Calculated properties

crystal  space group  theory  remark  result  experiment
Br5Cs4K  Amm2, #38  r2SCAN+rVV10  -  theoretical Eg^dir 4.69 eV  -
Ca(OH)2  P-3m1  r2SCAN+D3  -  theoretical Eg^dir 5.00 eV  -
LuO8Ta2Y  C2, #5  HSE  -  theoretical Eg^dir 5.86 eV  -
AuNaO2  C2/m, #12  HSE  -  theoretical Eg^dir 3.49 eV; D_calc 7.70 g/cc; ΔE vs. competing phases -107 meV atom⁻¹  -
MgCl2·H2O  P21, #4  HSE  -  theoretical Eg^dir 6.77 eV  -
BiO3Sr  I4/m, #87  HSE  -  theoretical Eg^dir 2.01 eV  -
RbPbIO6  P6322  r2SCAN+rVV10  -  theoretical Eg^dir 2.21 eV  -
CaF7Ta  Imm2, #44  HSE  -  theoretical Eg^dir 7.78 eV; D_calc 4.16 g/cc; ΔE vs. competing phases -46 meV atom⁻¹  -
wurtzite-derived Mg2N3P  -  r²SCAN  -  theoretical Eg^dir 5.02 eV  -
B10Ba2H2Na2O19  C2, #5  r²SCAN  -  theoretical Eg^dir 5.47 eV  -
B2FO4Sb  Pmn21, #31  r2SCANh  -  theoretical Eg^dir 6.01 eV; theoretical band gap including spin-orbit coupling 5.26 eV; D_calc 3.57 g/cc; ΔE vs. competing phases 45 meV atom⁻¹  -
CuLaS2  P21/c, #14  HSE  -  theoretical Eg^dir 2.18 eV  -
CsFeGeO4  P63, #173  r²SCAN  -  theoretical Eg^dir 2.88 eV  -
RbV2O5  P1  r2SCAN+U  -  theoretical Eg^dir 1.37 eV  -
Cl5O3PS  P1, #1  r2SCAN+D4  -  theoretical Eg^dir 3.56 eV  -
Ca2MoO6Zn  R3, #146  HSE  -  theoretical Eg^dir 3.89 eV  -
BLiO3Zn  Cc, #9  r²SCAN  -  theoretical Eg^dir 4.59 eV  -
Lu2Se3  Pbcn, #60  HSE  -  theoretical Eg^dir 2.70 eV  -
polar orthorhombic HfO2  Pca21, #29  HSE  -  theoretical Eg^dir 6.35 eV; D_calc 10.46 g/cc; ΔE vs. competing phases 24 meV atom⁻¹  HfO2 (monoclinic, P21/c): smallest direct gap = 5.61 eV (powder, 300 K, diffuse reflectance); HfO2 (phase not stated): density = 10 g/cm³
F2FeO6S2  C2, #5  r2SCAN+U  -  theoretical Eg^dir 3.52 eV  -
Er4O9Ra3  R-3, #148  HSE  4f levels left out  theoretical Eg^dir 4.67 eV  -
La3O3Sb  C2/m, #12  HSE  -  theoretical Eg^dir 1.44 eV  -
K2Pb2Te3  I213, #199  HSE  -  theoretical Eg^dir 1.74 eV  -
Cs3Au2Cl  Cmcm  HSE  -  theoretical Eg^dir 1.84 eV  -